## orthorhombic Hf2 K1 La1 O6 [Imm2], (100) face, 8.8 Å film
r2SCAN results
remark: doubtful: the cells may differ in a second way, such as a distortion that only some of them made, so their differences needn't come from the stated change
electron affinity: 2.24 eV

## cubic Ba2 O6 Sn1 Zr1 [Fm$\bar{3}$m]
HSE06@PBE results
theoretical band gap: 6.03 eV
expt.: BaZr0.5Sn0.5O3 (alloy, Pm-3m): band gap = 4.2 eV (UV-vis diffuse reflectance at room temperature)

## trigonal Ag1 Cu1 [P3m1], (11$\bar{2}$0) face, 6.9 Å film
LDA results
work function: 4.70 eV

## rhombohedral Eu1 Gd1 O2 [R3m]
PBE results
net magnetic moment: 3.62 μB/atom

## Hf4Se3S5 [Cm], sheet, 1 layer
LDA results
theoretical band gap: 0.59 eV

## CoSe [P-3m1], Cu substituting for Co, 1 in 18
MACE-MPA-0 (machine-learned potential) results
substitution energy: 0.07 eV

## monoclinic ordered Ge$_{0.25}$Si$_{0.75}$ [P2$_{1}$/m]
HSE06 results
theoretical smallest direct gap: 0.911 eV

## bcc Ta, (110) face, 4.6 Å film
PBEsol results
theoretical band gap: 0.00 eV
expt.: bulk Ta (Im-3m): band gap = 0 eV (a metal, no gap)

## orthorhombic Ag1 As1 K2 [Cmcm]
r2SCAN results
theoretical band gap: 1.48 eV

## monoclinic As4 Ga3 In3 Sb2 [Cm]
PBEsol results
remark: doubtful: the gap is so narrow that the bands may be crossed or inverted
theoretical band gap: 0.04 eV

## TiSn2Se6 [C2/m], sheet, 2 layers
PBE+D3(BJ) results
mean distance to the nearest neighbour: 2.631 Å
height between the outermost atoms: 9.380 Å
mean spacing of the layers: 6.002 Å

## malayaite (CaSnSiO$_{5}$), Ga$_{\mathrm{Si}}$, 1 in 4
PBEsol results
net spin moment of the cell: 1 μB
largest spin moment on one atom: 0.158 μB

## rhombohedral Ag2 Cl6 Re1 [R$\bar{3}$], isolated sheet, 2 layers
rev-vdW-DF2 results
mean distance to the nearest neighbour: 2.414 Å
height between the outermost atoms: 8.362 Å
mean spacing of the layers: 5.470 Å

## anti-rutile Ti$_{2}$N, (100) face, 5.0 Å film
LDA results
work function: 2.77 eV

## tetragonal C1 Na1 [I4$_{1}$/acd], (110) face, 9.6 Å film
PBE+D4 results
remark: doubtful: it includes the strain energy of another functional's geometry
surface energy: 0.50 J/m2

## monoclinic Bi2 S1 Se2 [P2/m]
PET-OMat-S+D3(BJ) (machine-learned potential) results
energy of mixing from Bi2S3 and Bi2Se3 in the R-3m structure: 11.60 meV/atom

## hexagonal C1 N1 Nb1 Ti1 [P$\bar{6}$m2], Mn$_{\mathrm{Ti}}$ (next to 5 N), 11.1% Mn
r2SCAN results
density of states within about 0.4 eV of the Fermi level: 0.432 states/eV per atom
spin polarisation near the Fermi level: -8.74 %
net spin moment of the cell: 3.623 μB
largest spin moment on one atom: 3.555 μB

## monoclinic As8 Mo1 Nb2 Ta1 [Cm], Al$_{\mathrm{As}}$ (next to 3 Nb and 2 Ta), 6.25% Al
PBEsol results
lattice constant a: 13.60 Å
lattice constant b: 3.324 Å
lattice constant c: 9.336 Å
mean distance from the doped site to its 5 nearest neighbours: 2.800 Å
change in volume per atom: 0.094 %

## α-Ga$_{2}$O$_{3}$, (0001) face, 13.4 Å film
LDA results
electron affinity: 4.43 eV
expt.: Ga2O3 (C2/m): electron affinity = 4 eV

## monoclinic Ga2 In1 S1 Se2 [Cm], isolated sheet, 1 layer
PBE0@PBE results
remark: doubtful
electron affinity: 3.35 eV

## B2 CoFe [Pm-3m]
PBE results
mean Fermi velocity: 4.173 10⁵ m/s
spin polarisation near the Fermi level: -51.95 %
largest spin moment on one atom: 2.823 μB
expt.: ordered moment = 3 μB (CuZn type, for Fe, ordered state)

## monoclinic Cl8 Sc5 [C2/m], isolated sheet, 2 layers
r²SCAN+rVV10 results
work function: 3.45 eV

## trigonal C4 Hf2 Mo1 Si1 [P3m1], Ta$_{\mathrm{Hf}}$ (site 1 of 2), 1 in 8
LDA results
density of states within about 0.4 eV of the Fermi level: 0.536 states/eV per atom

## PtNi4 [C2/m], (100) surface, 3.6 Å film
PBEsol results
density of states within about 0.2 eV of the Fermi level: 2.034 states/eV per atom
spin polarisation near the Fermi level: -67.05 %
largest spin moment on one atom: 0.799 μB